monoclinic NiCo2CuSn4 in C2/m was studied in r2SCAN, where its ΔEf equals 0.02 eV per atom.

Within MACE-MPA-0 (machine-learned potential), rhombohedral Al6BAs7 in R3m is found to have a lowest ω_opt(Γ) (< 0 if imaginary) of 37.97 cm^-1.

HfSnS2Se2 in Cm was studied in r2SCAN+rVV10, where its lowest ω_opt(Γ) (< 0 if imaginary) equals 50.93 cm^-1.

hexagonal Y3Pt2Au3 in P-62m was studied in HSEsol, where its DOS within ~0.2 eV of EF equals 0.500 states/eV per atom.

MgCdZn4O6 in Cm was studied in PBEsol, where its calculated band gap Eg equals 0.74 eV.

Mo4Rh8Co3Ni in Cm was studied in PBEsol, where its V/N equals 13.0 Å³ per atom.

tetragonal NbRh in P4/mmm was studied in PET-OMat-S (machine-learned potential), where its V/N equals 16.0 Å³ per atom. Experiment gives it a volume of 15.38 Å³/atom (diffraction).

Within PBEsol+D3, In2Ga2GeO8 in C2/m (-2% biaxial strain in the (001) plane) is found to have a calculated direct band gap of 1.623 eV.